First-principles data

compound; space group; method; remark; ΔE_f [eV per atom]; lab value
aluminum nitride; -; rVV10; -; -1.5; formation enthalpy = -318 kJ/mol, or -1.648 eV/atom (hexagonal, 298 K)
orthoferrite SmFeO3; Pnma; r2SCAN+rVV10; -; -2.8; formation enthalpy = -1355 kJ/mol (298.15 K, solid-state electrochemical cells and DSC)
antimony telluroiodide; C2/m; vdW-DF3-opt2; -; -0.2; formation enthalpy = -55.9 kJ/mol (at 298 K, by electromotive force measurements)
cadmium telluromolybdate; P-421m; rVV10; -; -1.7; -
orthorhombic perovskite strontium hafnate; Pnma; DFT-LDA; -; -3.7; formation enthalpy = -1784 kJ/mol (298 K, Kubaschewski's thermochemical tables)
sulvanite Cu3NbS4; P-43m; DFT (PBE); -; -0.6; -
Cd2O7Re2; Fd-3m; r2SCANh; -; -1.5; -
tungsten oxytetrachloride; I4; BEEF-vdW, with its ensemble's spread; -; -1.3; formation enthalpy = -671.11 kJ/mol (single crystal, 298.15 K, solution calorimetry)
cubic barium fluoride; Fm-3m; r2SCANh; -; -4.2; formation enthalpy = -1207.1 kJ/mol (298 K)
orthorhombic lithium borohydride; -; DFT (PBE); -; -0.3; formation enthalpy = -190.8 kJ/mol (298 K)
rhodium(III) oxide; R-3c; r2SCAN+D4; -; -0.9; Rh2O3 (phase not stated): formation enthalpy = -91.5 kcal/mol (298 K)
beta-NaFeO2-type lithium thiogallate; -; MS2; -; -1.1; -
perite (BiClO2Pb); -; PBE0; -; -1.3; -
α-magnesium bismuthide; P-3m1; B3LYP; -; -0.4; formation enthalpy = -36.5 kcal/mol, or -0.317 eV/atom
HI3O9Sr; P21/c; r2SCAN meta-GGA; -; -0.9; -
ferruccite (NaBF4); Cmcm; MACE-MPA-0 (a learned potential that was trained on PBE), at its own relaxed structure and not DFT's; -; -2.9; formation enthalpy = -1844.7 kJ/mol (298 K)
zinc-blende CdSe; F-43m; optB88-vdW; -; -0.6; CdSe (α (hexagonal), P63mc): formation enthalpy = -136 kJ/mol, or -0.705 eV/atom (298 K)
K2S; Fm-3m; r2SCANh; -; -1.3; formation enthalpy = -376.56 kJ/mol (single crystal, 298 K)
KYbSiS4; P21; vdW-DF2; -; -1.4; -
WCl4; C2/m; PET-OMATPES (a learned potential that was trained on r2SCAN), at its own relaxed structure and not DFT's; -; -1.1; formation enthalpy = -443.1 kJ/mol (298 K)
L12 FePd3; -; RPBE; -; -0.1; formation enthalpy = -63.99 kJ/mol, or -0.1658 eV/atom (high-temperature direct synthesis calorimetry)
manganese(II) bromide; P-3m1; revTPSS; it relaxed far from the starting structure; -0.9; formation enthalpy = -379 kJ/mol (trigonal, 298 K)
Fe2VSn; Fm-3m; revPBE; -; 0.0; -
NaH; Fm-3m; DFT-LDA; -; -0.3; formation enthalpy = -56.3 kJ/mol (at 298 K, from a table of selected values)
jadarite (B3HLiNaO8Si); -; vdW-DF2; -; -2.5; -
ThSi2-type BaGe2; I41/amd; DFT (PBEsol); -; -0.6; -
Tl-2212; I4/mmm; r2SCAN meta-GGA; -; -1.7; -
titanium nitride; -; BEEF-vdW, with its ensemble's spread; -; -1.6; formation enthalpy = -334 kJ/mol
defect chalcopyrite zinc indium telluride; -; PBE0; -; -0.5; -
plattnerite (lead dioxide); -; DFT (PBE); -; -0.8; formation enthalpy = -274.5 kJ/mol (PbO2-I, powder, 298 K, reaction calorimetry)
Cs2O12TeW3; P63; optB86b-vdW; -; -2.2; -
α-Zn3P2; P42/nmc; DFT (PBE); -; -0.2; formation enthalpy = -160 kJ/mol (298 K, thermochemical tables)